Calculated properties

- CrMoN₂ (#164): LAK density of states within about 0.2 eV of the Fermi level 0.639 states/eV per atom, mean Fermi velocity 4.482 10⁵ m/s
- MgCrO₃ (#63): SevenNet-0 (machine-learned potential) volume 14.4 Å³ per atom
- TiZr2SSe5 (P3m1): rev-vdW-DF2 volume 23.5 Å³ per atom
- Cs2NaMnH6 (P-3m1), -3% biaxial strain in the (0001) plane: AM05 volume 18.5 Å³ per atom
- Ga₃BP₄ (#121), I4̄2m ordered phase: PBEsol volume 17.6 Å³ per atom
- Ni3N2 (R-3c): PET-OMat-S (machine-learned potential) (remark: without LO-TO splitting) highest zone-center phonon 506 cm⁻¹
- AsOF (Pnma): RPA@r²SCAN (remark: doubtful: it includes the strain energy of another functional's geometry) formation energy -1.66 eV per atom
- CaPdMn (#74): SevenNet-0 (machine-learned potential) (remark: not the ground state; without LO-TO splitting) highest zone-center phonon 280 cm⁻¹
- PdTe (#225): PET-OMat-S (machine-learned potential) volume 21.9 Å³ per atom; vs observed: PdTe (P63/mmc): volume = 21.17 Å³/atom (diffraction)
- MnCo4Te6 (R-3), -3% biaxial strain in the (0001) plane: r2SCAN (remark: not the ground state; doubtful) energy relative to the unstrained cell 10.49 meV/atom, mean in-plane stress, positive in tension -3.142 GPa
- FeZn₃O₄ (#38), parallel spin alignment: HSE06 magnetic moment 0.50 μB per atom
- Ga2BN3 (Imm2), at 7.5 GPa: r2SCAN lattice constant a 2.922 Å, lattice constant b 8.810 Å, lattice constant c 4.238 Å, density 5.853 g/cm³, mean distance to the nearest neighbour 1.690 Å, shortest distance from N to its first shell of neighbours 1.542 Å
- PuCo₂ (#227): LDA (remark: doubtful: the cell is unstable against strain in DFT) longitudinal speed of sound in a polycrystal 3.991 km/s, transverse speed of sound in a polycrystal 1.976 km/s, elastic Debye temperature 280.2 K
- Ta₅Nb₃Mn₄In₄ (#107), at p = 5 GPa: r2SCAN density of states within about 0.4 eV of the Fermi level 0.626 states/eV per atom
- SrAuO₂ (#65): PBEsol bulk modulus 100 GPa
- Cu₃N (#221): PBEsol+D3(BJ) shear modulus (Hill average) 45.30 GPa, Young's modulus (Hill average) 123.0 GPa, elastic constant C11 310.0 GPa, elastic constant C12 60.61 GPa, elastic constant C44 19.30 GPa, Poisson's ratio (Hill average) 0.357
- CrFe₂Co (#119): optB86b-vdW density of states within about 0.2 eV of the Fermi level 1.240 states/eV per atom, mean Fermi velocity 2.608 10⁵ m/s, spin polarisation near the Fermi level -9.13 %, largest spin moment on one atom 0.631 μB
- Ca₃NiMnO₆ (#167), -3.6% (112̄0) biaxial strain, out-of-plane dimension fixed: LAK (remark: not the ground state) magnetic moment 0.45 μB per atom
- CeNiSi (#194): vdW-DF2 volume 20.3 Å³ per atom
- BaAl₂In₂O₇ (#176), at p = 4.5 GPa: r2SCAN electron effective mass 0.38 electron masses
- MnTiCl₆ (#148), under +2.25% shear between [112̄0] and [0001]: DD-RSH-CAM largest spin moment on one atom 4.670 μB
- fcc Ar, at p = 4 GPa: DD-r²SCANH calculated band gap 14.18 eV; vs observed: Ar (fcc, Fm-3m) at ambient pressure: band gap = 14.2 eV
- CaSiSeO₆ (#149): PBEsol electron effective mass 0.63 electron masses
- InScB₂N₄ (#156): PBEsol volume 10.1 Å³ per atom